Calculated properties

Q: What does PW91 give for the molybdenum nitride Mo2N (R-3m) ((0001) biaxial strain, ε = -2.25%)?
A: The density of states within about 0.2 eV of the Fermi level is 0.564 states/eV per atom and the mean Fermi velocity is 4.069 10⁵ m/s.

Task: estimate the HSE06@PBE result for SrCaC2O6 (Pmc21) (+2.25% biaxial strain in the (001) plane).
Answer: theoretical band gap 6.87 eV

Q: What does PBEsol+D3(BJ) give for B1 Ga2 P3 (Imm2) ((001) biaxial strain, ε = +3%)?
A: The mean electron effective mass is 0.33 m_e.

Q: What does GGA-PBEsol give for the lithium iron sulfide Li2FeS3 (Cm)?
A: The density is 2.508 g/cm³, the mean distance to the nearest neighbour is 2.215 Å, the lattice constant a is 6.939 Å, the lattice constant b is 12.13 Å, the lattice constant c is 5.219 Å and the β of the conventional cell is 90.02 °.

Q: What does GGA-PBEsol give for a sheet of Se1 Sn1 Te1 (remark: doubtful)?
A: The work function is 5.09 eV.

Q: What does SevenNet-l3i5 (machine-learned potential) give for the lanthanum lutetium aluminum oxide La2LuAlO6 (R-3) (remark: doubtful: the cell is unstable against strain in DFT)?
A: The elastic constant C44 is 51.79 GPa, the Poisson's ratio (Hill average) is 0.329, the longitudinal speed of sound in a polycrystal is 5.702 km/s, the transverse speed of sound in a polycrystal is 2.876 km/s and the elastic Debye temperature is 409.2 K.

Q: What does r²SCAN give for the silver bismuth fluoride AgBiF4 (Cmmm)?
A: The mean electron effective mass is 0.82 m_e.

Q: What does Stillinger-Weber (force field) give for ordered Cd0.5Hg0.5Se0.5Te0.5 (R3m) ((0001) biaxial strain, ε = +3%)?
A: The volume is 31.8 Å³/atom.

Experimentally, SrZn2Sb2 (P-3m1) at ambient pressure has a volume of 27.06 Å³/atom (diffraction).
Task: estimate the PET-MAD-S 1.6 (machine-learned potential) result for SrZn2Sb2 (P-3m1) (at 4 GPa).
Answer: volume 25.2 Å³/atom

Q: What does revPBE give for the lanthanum lutetium aluminum oxide LaLuAl2O6 (P-3m1)?
A: The mean electron effective mass is 0.40 m_e.

Q: What does MACE-MPA-0 (machine-learned potential) give for Mn2CoCuGe2 (P-6m2)?
A: The elastic constant C44 is 40.33 GPa, the Poisson's ratio (Hill average) is 0.302, the longitudinal speed of sound in a polycrystal is 4.910 km/s, the transverse speed of sound in a polycrystal is 2.615 km/s and the elastic Debye temperature is 368.0 K.

Q: What does DFT-LDA give for the iron gallium telluride FeGa2Te4 (P-42m) ((001) biaxial strain, ε = +1%)?
A: The density of states within about 0.4 eV of the Fermi level is 0.471 states/eV per atom and the largest spin moment on one atom is 2.939 μB.

Q: What does PET-MAD-S 1.6 (machine-learned potential) give for TiWSi4 (F222)?
A: The lowest optical phonon at the zone centre (negative if imaginary) is 180.4 cm⁻¹.

Task: estimate the r²SCAN result for the potassium bismuth hafnium sulfide KBiHf2S6 (P4/mmm).
Answer: hole mass (harmonic mean over directions) 0.641 m_e

Task: estimate the GGA-PBEsol result for a sheet of zirconium titanium tin selenide ZrTiSnSe6.
Answer: ionization energy 5.58 eV

Q: What does mBJ give for ordered AlP0.6As0.4 (I-4m2) (remark: doubtful)?
A: The mean electron effective mass is 0.43 m_e.